Computed values

Within r2SCAN, rock salt zirconium carbide (#225) is found to have a ν_VRH of 0.202, a polycrystalline longitudinal sound velocity of 8.372 km/s, an isotropic aggregate VS of 5.116 km/s and a Debye temperature (elastic) of 714.0 K. Experiment gives it a Poisson's ratio of 0.2, a longitudinal speed of sound of 8.24 km/s (298 K) and a Debye temperature of 699 K (experimental value quoted from Chang).
Within MACE-MPA-0 (machine-learned potential), cubic perovskite NbCaO3 (#221) is found to have a ν_VRH of 0.346, a polycrystalline longitudinal sound velocity of 7.824 km/s, an isotropic aggregate VS of 3.801 km/s and a Debye temperature (elastic) of 538.4 K.
Within MACE-MPA-0 (machine-learned potential), cubic GaFe2Ge (#225) is found to have a ν_VRH of 0.316, a polycrystalline longitudinal sound velocity of 4.994 km/s, an isotropic aggregate VS of 2.590 km/s and a Debye temperature (elastic) of 376.4 K.
orthorhombic Co2Ir4FeMn (#47) (superlattice with 1/1 periodicity) was studied in PBEsol, where its ν_VRH equals 0.241, its polycrystalline longitudinal sound velocity equals 5.720 km/s, its isotropic aggregate VS equals 3.341 km/s and its Debye temperature (elastic) equals 477.1 K.
Within PET-OMat-S (machine-learned potential), cubic GaPtCoMn (#216) is found to have a ν_VRH of 0.344, a polycrystalline longitudinal sound velocity of 4.566 km/s, an isotropic aggregate VS of 2.229 km/s and a Debye temperature (elastic) of 312.9 K.
fluorite-type nickel disilicide was studied in HSE06, where its ν_VRH equals 0.351, its polycrystalline longitudinal sound velocity equals 6.872 km/s, its isotropic aggregate VS equals 3.293 km/s and its Debye temperature (elastic) equals 468.7 K.
cubic GaCuAgSc (#216) was studied in PET-MAD-S 1.6 (machine-learned potential), where its ν_VRH equals 0.354.
Within vdW-DF2, C15 ZrV2 (Fd-3m) is found to have a ν_VRH of 0.468, a polycrystalline longitudinal sound velocity of 4.797 km/s, an isotropic aggregate VS of 1.169 km/s and a Debye temperature (elastic) of 153.0 K. When it is measured, the Debye temperature is 230 K (from the room-temperature elastic constants, on a polycrystal).
cubic Ir2LiSi (#225) was studied in r2SCAN, where its ν_VRH equals 0.265, its polycrystalline longitudinal sound velocity equals 5.517 km/s, its isotropic aggregate VS equals 3.118 km/s and its Debye temperature (elastic) equals 450.9 K.
cubic InCuAgSc (#216) was studied in HSE12, where its ν_VRH equals 0.321.